DFT results

Formula	Space group	Case	Functional	Remark	Result	measured
Nb1 Si1 Y1(100) surface	#129	film 11.9 angstroms in thickness	SOGGA	-	average DOS within approximately ±0.2 eV of the Fermi level 1.026 states/eV per atom	-
Ga3 Ni1 Rh2(110) surface	#123	film 8.5 angstroms in thickness	DFT-r2SCAN	-	average nearest-neighbor distance 2.499 Å; distance between the top and bottom atomic planes of the slab 6.648 Å; minimum nearest-neighbour distance 2.407 Å	-
AlB2-type MnB2	P6/mmm	-	DFT-r2SCAN	not the ground state	unit cell dimension a 2.988 Å; c-axis lattice parameter 3.077 Å	a = 3.006, c = 3.038 Å (powder, 300 K, X-ray diffraction)
CsMnCl3	Pm-3m	neutral O interstitial, 30-atom cell	DSH	-	calculated maximum gap around the Fermi energy 6.648 eV; calculated electronic gap between occupied and empty levels 6.648 eV; net spin magnetisation per cell 0.000 μB; maximum local spin moment 4.693 μB	-
Al9 Nb2 Ta1(100) surface	#12	film 4.3 angstroms in thickness	TASK	-	work function 4.0 eV	-
Ta1 Te8 Zr3	#166	-	rVV10	-	E_form -0.7 eV/atom	-
Co1 Sn2 Zr6	#189	-	DFT (LDA)	-	average DOS within approximately ±0.4 eV of the Fermi level 1.071 states/eV per atom	-
CaMgSb2	Pmmn	(100) surface, 4.4 Å film	HISS	-	CBM depth below vacuum 3.7 eV	-
YSc2InN	P4/mmm	neutral H interstitial, 30-atom cell	WC	-	average DOS within approximately ±0.4 eV of the Fermi level 0.464 states/eV per atom	-
MoSi2-type Cr₂Al	-	-	DFT (LDA)	-	average DOS within approximately ±0.4 eV of the Fermi level 0.749 states/eV per atom	-
Cu4 Y3 Zn2(110) surface	#12	film 11.6 angstroms in thickness	DFT-PBEsol	-	work function 3.6 eV	-
Ga2 N1 Ta4(100) surface	#55	film 3.6 angstroms in thickness	HSE12s	-	average DOS within approximately ±0.2 eV of the Fermi level 0.888 states/eV per atom	-